According to our DFT code (PBE), Ta Σ5(310) with two B has a GB energy of -1.22 J m⁻², a separation work of 5.01 J m⁻² and a GB embrittlement potency of -1.78 eV per solute.

At the r2SCAN meta-GGA level, CuZr₂ [I4/mmm] shows a V/N of 19.3 Å^3/atom. When CuZr2 (I4/mmm) is measured, the volume is 19.33 Å³/atom (diffraction).

According to G0W0 from r2SCAN, I₄MgSn [P3̄m1] has a calculated G₀W₀ gap of 3.26 eV.

At the r2SCAN+rVV10 level, CuInSiTe4 [I-4] shows a formation energy from the elements of -0.22 eV/atom.

At the r2SCAN meta-GGA level, AuTh₂ [I4/mcm] shows a formation energy from the elements of -0.46 eV/atom.

At the r2SCAN meta-GGA level, BF₄K [I4₁/a] shows a calculated lowest direct bandgap of 9.01 eV.

According to r2SCAN meta-GGA, CsLi3O2 [P63/mmc] has a net magnetic moment μ of 0.00 μB per atom.

According to RPBE, Ga₃LaNi(112) [I4mm] has an E_ads(dissociated CH₄, adjacent fragments, RPBE) of 0.45 eV.

At the r2SCAN meta-GGA level, InNaO₂ [I4₁/amd] shows an electronic part of the relative permittivity at the r²SCAN level of 4.00.

At the DFT code (PBEsol) level, Si: silicon with 2 Sb added and 1 Si removed, in charge state +1, structure b3d112 shows a relative energy (starting structure = 0) of 0.42 eV.

At the DFT code (PBE) level, Pt/Ir/Pd(111) at −2% strain shows a lowest second-layer exchange energy of 0.22 eV, an overpotential for oxygen electroreduction of 0.669 V, a η_HER of 0.26 V and a dissolution potential of 1.35 V.

At the r2SCAN+rVV10 level, Na3Tb5Cl18 [P-6] (remark: 4f moments left out) shows a net magnetic moment μ of 0.00 μB per atom.

At the VASP (PBEsol with hybrid band edges) level, a crystal of CuI grown under hydrogen at 10^0 bar, anion share 0.77 and a temperature of 350 °C, with sulfur doping of 10^17 per cm³ (remark: hydrogen from H2 or its compound with the anion, whichever gives it the lower chemical potential) shows a log10 of the free hole concentration p in cm⁻³ of 19.17, a base-10 logarithm of the compensating charge per cubic centimeter of 18.12, a log₁₀(solubility/cm⁻³) of 18.44 and a supersaturation in energy terms of -0.0909 eV.

At the r2SCAN+rVV10 level, LiLa2Th2Te5 [R-3m] shows a mass per unit volume of 7.28 g/cm3, a decomposition energy ΔEd (compound minus competing phases) of 60 meV atom⁻¹, a cohesive energy per atom of 5.00 eV/atom and a density of states at the Fermi level of 0.73 per eV per atom.

At the r2SCAN meta-GGA level, PbFCl-type BrCaF shows a formation energy from the elements of -3.30 eV/atom.

According to r2SCAN meta-GGA, Al₇CuTh₄ [P6̄m2] has a mass per unit volume of 7.07 g/cm3, a decomposition energy ΔEd (compound minus competing phases) of 14 meV atom⁻¹, a cohesive energy per atom of 4.86 eV/atom and a density of states at the Fermi level of 0.50 per eV per atom.

At the VASP (RPBE) level, Rh₃Cu/Ru(0001) under −1% strain shows a d-band center of -1.74 eV, a lowest second-layer exchange energy of 0.52 eV, a deviation of OH above the scaling line of -0.06 eV and an overpotential for oxygen electroreduction of 1.35 V.

According to VASP (PBEsol with hybrid band edges), WS₂:Nb ([Nb] = 10^20.6 cm⁻³, growth temperature 1100 °C, anion share 0.7) has a log10 of the free hole concentration p in cm⁻³ of 20.60 and a supersaturation in energy terms of 0.112 eV.

According to r2SCAN meta-GGA, monoclinic Ga₂S₃ has a V/N of 22.0 Å^3/atom. Experiment gives it a volume of 21.34 Å³/atom (294 K, diffraction).

According to r2SCAN+rVV10, ClIn [P4/nmm] has a mass per unit volume of 4.27 g/cm3 and a cohesive energy per atom of 2.96 eV/atom. Experimentally, ClIn (P213) has a cohesive energy of 2.95 eV per atom. Experimentally, ClIn (phase not stated) has a density of 4.19 g/cm³ (cubic).

At the DFT code (PBEsol) level, AlN: AlN with 2 Ge added, and 2 Al and 1 N removed, in charge state +1, structure 502911 shows a relative energy (starting structure = 0) of 1.37 eV.

According to HSE06 hybrid DFT, Br₆K₃Sc [P2₁/c] has a net magnetic moment μ of 0.00 μB per atom.

At the r2SCAN meta-GGA level, B₂H₁₂Sr₃ [C2/c] shows a V/N of 10.9 Å^3/atom.

According to rev-vdW-DF2, vacancy-ordered double perovskite Br₆Cs₂Zr [Fm3̄m] has a formation energy from the elements of -1.73 eV/atom. Measurements on it find a formation enthalpy of -1665 kJ/mol (298 K).